Computed values

| formula | symmetry | method | volume [Å³ per atom] | experiment |
|---|---|---|---|---|
| Nb₃SnS₈ | P4̄m2 | rev-vdW-DF2 | 20.0 | - |
| Mg₂Cd₄SeTe₅ | Pmm2 | DFT (PBEsol) | 32.9 | - |
| hexagonal GaN | - | Stillinger-Weber (force field) | 11.5 | volume 11.52 Å³/atom (diffraction) |
| KMnW₂O₈ | P1̄ | PBE+U | 18.0 | - |